With r2SCAN, we obtain for Bi substituting for Sn (4-fold site) in SrPdAuSn2 (Cmme) (1 in 12) a length of lattice vector a of 6.691 Å, a lattice parameter b of 6.689 Å, a c-axis length of 10.87 Å, an average distance from the dopant site to its 4 nearest neighbors of 2.804 Å and a ΔV_atom/V_atom of 1.093 %.

Calculations on Zr_Hf in C7Hf2Ta2V3 (R-3m) (with 16.7% zirconium) with r2SCAN yield a length of lattice vector a of 3.118 Å, a c-axis length of 52.82 Å, an average distance from the dopant site to its 6 nearest neighbors of 2.289 Å and a ΔV_atom/V_atom of 0.227 %.

Calculations on AlGaIn2Sb4 (P-4m2) with r2SCAN yield a length of lattice vector a of 4.492 Å and a c-axis length of 25.43 Å.

With r2SCAN, we obtain for CoFe4Pt (P2/m) a length of lattice vector a of 4.084 Å, a lattice parameter b of 4.090 Å, a c-axis length of 4.927 Å, a crystal density of 10.58 g/cc, an average nearest-neighbour interatomic distance of 2.509 Å and an average nearest-neighbor distance around Co (CN = 14) of 2.707 Å.

With r2SCAN, we obtain for Pt_In in CdIn2O4 (I41/amd) (1-in-8 replacement) a length of lattice vector a of 6.506 Å, a c-axis length of 9.180 Å, an average distance from the dopant site to its 6 nearest neighbors of 2.059 Å and a ΔV_atom/V_atom of -0.235 %.

With r2SCAN, we obtain for N_O (6-fold site) in BaNb2O6Ti2 (Cmmm) (1-in-18 replacement) a length of lattice vector a of 5.800 Å, a lattice parameter b of 5.814 Å, a c-axis length of 8.242 Å, an average distance from the dopant site to its 2 nearest neighbors of 1.863 Å and a ΔV_atom/V_atom of 0.641 %.

Calculations on IrCo2Cu2Al5 (C2/m) with r2SCAN yield a length of lattice vector a of 11.96 Å, a lattice parameter b of 3.981 Å and a c-axis length of 6.643 Å.

Calculations on Pb_In in Al2InSb3 (Cc) (1-in-6 replacement) with r2SCAN yield a length of lattice vector a of 7.733 Å, a lattice parameter b of 13.44 Å, a c-axis length of 7.718 Å, an average distance from the dopant site to its 4 nearest neighbors of 2.968 Å and a ΔV_atom/V_atom of 1.054 %.

With r2SCAN, we obtain for Li_Ga (9-fold site) in CaCo2Ga3 (Cmcm) (1-in-12 replacement) a length of lattice vector a of 9.675 Å, a lattice parameter b of 7.616 Å, a c-axis length of 5.194 Å, an average distance from the dopant site to its 9 nearest neighbors of 2.560 Å and a ΔV_atom/V_atom of -0.520 %.

Calculations on Cd_Mg in Ag5CaMg (I-4m2) (1-in-4 replacement) with r2SCAN yield a length of lattice vector a of 7.166 Å, a c-axis length of 5.416 Å, an average distance from the dopant site to its 10 nearest neighbors of 2.903 Å and a ΔV_atom/V_atom of 0.396 %.

Experiment gives GdInPd2 (Fm-3m) a = 6.756 Å (diffraction). With PBEsol, we obtain for L21 GdInPd2 a length of lattice vector a of 6.730 Å.

Calculations on vanadium incorporated on the W sublattice in O4PbW (P213) (1-in-4 replacement) with r2SCAN yield a length of lattice vector a of 7.295 Å, an average distance from the dopant site to its 4 nearest neighbors of 1.723 Å and a ΔV_atom/V_atom of -3.522 %.

Calculations on InLa2Rh2 (P4/mbm) with r2SCAN yield a length of lattice vector a of 7.666 Å, a c-axis length of 3.980 Å, a crystal density of 8.497 g/cc, an average nearest-neighbour interatomic distance of 2.907 Å and a shortest interatomic distance of 2.889 Å.

With r2SCAN, we obtain for Ge_Mg in Al2MgO4 (I41/amd) (1-in-4 replacement) a length of lattice vector a of 5.768 Å, a c-axis length of 8.179 Å, an average distance from the dopant site to its 4 nearest neighbors of 2.076 Å and a ΔV_atom/V_atom of 3.245 %.

Calculations on Zn2HfO4 (C2/m) with HSE06 yield a length of lattice vector a of 11.18 Å, a lattice parameter b of 3.246 Å, a c-axis length of 5.185 Å, a crystal density of 6.891 g/cc, an average nearest-neighbour interatomic distance of 1.952 Å and a conventional-cell β of 107.0 degrees.

When Au4Ti (I4/m) is measured, a = 6.46, c = 3.976 Å (X-ray diffraction). With r2SCAN, we obtain for Au4Ti (I4/m) a length of lattice vector a of 6.551 Å, a c-axis length of 3.951 Å, a crystal density of 16.36 g/cc, an average nearest-neighbour interatomic distance of 2.805 Å and an average nearest-neighbor distance around Ti (CN = 12) of 2.866 Å.